Simulation summary

BEEF-vdW predicts that La1 Pt3 Rh2 (No. 65) has a volume of 18.8 Å³ per atom.
HLE16 predicts that Al1 H5 Tl2 (No. 123) has a mean electronic relative permittivity of 4.475 and a long-wavelength refractive index (mean over directions) of 2.115.
DFT-r2SCAN predicts that ordered Mg$_{0.25}$Cd$_{0.75}$Se (No. 215) (with the lattice vectors of MgCd$_{3}$S$_{4}$) has a mean distance to the nearest neighbour of 2.488 Å and a mean distance from the Se site to its 4 nearest neighbours of 2.524 Å.
DFT-r2SCAN gives Hf3Ru2Ir (P4/mmm) a resistivity from phonons at 300 K (in the basal plane) of 27.37 μΩ cm, a resistivity from phonons at 300 K (along c) of 36.72 μΩ cm, an electron-phonon coupling constant λ of 0.508 and an electrons' mean free path at 300 K of 6.885 nm.
OFR2 gives CuAl2-type iron digermanide (under biaxial strain of +2.4% in the (110) plane, other dimensions fixed) a density of states within about 0.2 eV of the Fermi level of 0.449 states/eV per atom, a spin polarisation near the Fermi level of -2.94 % and a largest spin moment on one atom of 1.681 μB. Measurements on unstrained FeGe2 (I4/mcm) find an ordered moment of 1 μB (for Fe, 4.2 K, approximate).
mBJ gives Al5 As1 Ga1 P5 (No. 8) (1 GPa) a computed band gap of 2.26 eV.
optPBE-vdW gives chromium silicon telluride (CrSiTe$_{3}$) (No. 148) a net moment of 0.60 μB per atom. Experiment gives it a saturation moment per atom of 0.56 μB (single crystal, 2 K, vibrating sample magnetometry).
DFT-PBEsol gives Ga1 In1 N5 Y3 (No. 44) an energy of formation of -1.00 eV per atom.
optB88-vdW predicts that Fe1 Ir1 Pt1 Ti1 (No. 47) has a net moment of 0.54 μB per atom.
DFT-PBEsol predicts that Si2CGe (P-4m2) (-1.5% uniaxial strain along [100], other dimensions held) has a lowest optical phonon at the zone centre (negative if imaginary) of 68.67 cm⁻¹.
DFT-HSE06 predicts that Au1 Y3 Zn2 (No. 164) has a density of states within about 0.4 eV of the Fermi level of 0.558 states/eV per atom.
DFT-PBEsol predicts that SrHg3Ga (I4mm) has a density of states within about 0.2 eV of the Fermi level of 0.423 states/eV per atom.